First-principles data

Crystal  Symmetry  Case  Method  Remark  Result  measured
CuO (copper(II) oxide)  No. 131  (101)-oriented surface  r2SCAN+U+rVV10  -  surface energy σ 1.25 J m⁻²  -
FeCoSi2  P21  (20-1) surface  r2SCAN  -  workfunction 4.97 eV  -
Ti4Li2O9  No. 165  -  r2SCAN  -  bulk modulus B_0 115 GPa  -
La12CoNi9Ir2Al12  Pm  -  r2SCAN+rVV10  -  mass density 6.54 g/cc; E_compound − E_competing phases 24 meV per atom; cohesive energy per atom 5.00 eV/atom; electronic DOS g(E_F) 0.41 per eV per atom  -
Ca3AlN3  P21/c  -  r2SCAN+rVV10  -  magnetic moment per atom 0.00 μB/atom  -
Ni7O8  No. 225  -  r2SCAN+U  -  magnetic moment per atom 0.00 μB/atom  -
BaSe2 (barium diselenide)  No. 194  (0001)-oriented surface  HSE06, as a correction to r2SCAN+rVV10  the crystal distorts in a learned potential  ionization potential from the HSE06 hybrid functional 5.43 eV; HSE06 electron affinity of the most stable surface 2.98 eV  -
Ni3HgIn2  P6/mmm  -  r2SCAN  -  magnetic moment per atom 0.00 μB/atom  -
AgSr3AsO6  No. 167  -  HSE06  -  computed energy gap 3.44 eV  -
LiCuMgSnS4  I-4  -  HSE06  -  computed E_g (direct) 2.48 eV; mass density 3.29 g/cc; E_compound − E_competing phases 2 meV per atom  -
UCe6O15  No. 156  -  r2SCAN  -  magnetic moment per atom 0.00 μB/atom  -
V3AuC2  P-3m1  no spin  r2SCAN  -  heat of formation -0.51 eV/atom  -
ordered ZrSe1.75S0.25  No. 156  -  r2SCAN+rVV10  -  magnetic moment per atom 0.00 μB/atom  -
Pd2CsTe3  No. 166  -  r2SCAN+rVV10  -  bulk modulus B_0 25 GPa  -
(10-13)-oriented Ti5Zr3Hf surface  No. 187  -  r2SCAN  on the ZrTi2 side of (10−13), next to Zr  r2SCAN activation energy for CH4 dissociation from the gas phase 0.20 eV; CH4 dissociation TS energy (r2SCAN) 0.20 eV  -
1T-zirconium(IV) sulfide  No. 164  -  r2SCAN  -  heat of formation -1.79 eV/atom  formation enthalpy -577.4 kJ/mol (hexagonal, 298 K)
NbNi4IrCuTe2  I-4m2  -  r2SCAN  -  bulk modulus B_0 119 GPa  -
(100)-oriented Zr6GeSb surface  No. 81  -  r2SCAN  -  workfunction 3.50 eV  -
BiPb2TlLi8O12  No. 3  -  r2SCAN  -  computed energy gap 1.22 eV  -
RhAlLa2O6  No. 26  -  TASK  -  computed difference between the minimum direct gap and the fundamental gap with the TASK functional 0.00 eV  -
ReMo5SbTe7  No. 1  -  r2SCAN  -  magnetic moment per atom 0.00 μB/atom  -
As4O6 (arsenic(III) oxide)  No. 217  -  G0W0 with spin-orbit coupling  -  computed energy gap 5.83 eV  As4O6 (phase not stated): band gap 4.0 eV (approximate value)
Sn4AuIr3  No. 31  -  r2SCAN  -  computed energy gap 0.00 eV  -
(010)-oriented Fe8Y23SbO48 surface  No. 1  slab: large  the study of adsorption in HSE06 (starting from r2SCAN's structures)  on one of two sides that nearly tie  H adsorption energy (HSE06) -0.28 eV  -
NbO-type molybdenum mononitride  -  -  r2SCAN  -  shear modulus of elasticity 208 GPa; Young modulus 516 GPa  MoN (P63mc): shear modulus 190 GPa (ultrasonic sound velocities)
Ru3Ti2O10  No. 65  -  r2SCAN  -  volume 10.5 A^3/atom  -
(11-22)-oriented SnThLaCs3S6 surface  No. 182  -  r2SCAN+rVV10  -  surface energy σ 0.51 J m⁻²  -
In3AsTe3  No. 8  -  HSE06  -  computed E_g (direct) 0.45 eV  -
Mn2WSi  Fm-3m  compare: mixture  LDA against the same mixture relaxed again  -  energy above the competing phase assemblage in the local-density approximation -89 meV per atom  -
Al3Os2  No. 139  -  r2SCAN  -  mass density 11.21 g/cc; E_compound − E_competing phases 12 meV per atom; cohesive energy per atom 5.96 eV/atom; electronic DOS g(E_F) 0.29 per eV per atom  -
Ga5B3P8  No. 81  -  r2SCAN+rVV10  -  magnetic moment per atom 0.00 μB/atom  -
Lu7ScHf6N14  P1  -  r2SCAN  -  magnetic moment per atom 0.00 μB/atom  -